Computed values

crystal & space group & system & experiment & method & computed smallest direct gap [eV] \\
\hline
CdGeP2 & P-4m2 & on the lattice of ZnGeP2 & unstrained CdGeP2 (I-42d): band gap = 1.7 eV (single crystal, absorption edge and electroreflectance) & HSE06 & 0.768 \\
SnZnSeTe & P6_3mc, No. 186 & - & - & RS-DDH & 1.228 \\
InAl4N5 & R-3m & +1.6% biaxial strain in the (0001) plane & Al0.8In0.2N (alloy, P63mc): band gap = 4.44 eV (film, in the basal plane, 300 K, spectroscopic ellipsometry) & LAK & 3.911 \\
ZrS2 & Fd-3m, No. 227 & - & - & HSE06 & 1.254 \\
wolframite-type ScTaO4 & - & +1% uniaxial strain parallel to [100] & - & r²SCAN+D3(BJ) & 4.686 \\
AgGaS2 & R3m, No. 160 & - & AgGaS2 (I-42d): band gap = 2.64 eV (optical absorption edge) & vdW-DF3-opt1 & 0.709 \\
orthorhombic ZnSiN2 & Pna21 & +1% biaxial strain in the (001) plane & - & HSE06 & 5.123 \\
ordered Sc0.2In0.6Ga0.2N & R3m, No. 160 & - & - & DSH & 1.471 \\
GaS & R-3m & -1.5% uniaxial strain along [0001], other dimensions held & GaS (3-layer polytype, R-3m): band gap = 2.55 eV (film, room-temperature photoluminescence) & TPSSh & 2.355 \\
ordered In0.25Ga0.25Al0.5N & Amm2, No. 38 & - & - & LDA & 1.984 \\
Rb2KTeH & P4/mmm, No. 123 & ε = +3% along [100], all other strain components zero & - & HSE06 & 3.323 \\
CdHgZn2S4 & I-4 & on the lattice of CdHgZn2Se4 & - & HSE06 & 1.631 \\
TeF6 & Im-3m, No. 229 & pressure: 8 GPa & - & rVV10 & 4.117 \\
LuSbO4 & P2/c, No. 13 & - & - & ωB97X & 9.294 \\
Cs2Pd3Se4 & Fmmm, No. 69 & - & - & HSE06 & 2.229 \\
Zn5S2SeTe2 & R3m & - & - & B3PW91 & 1.653 \\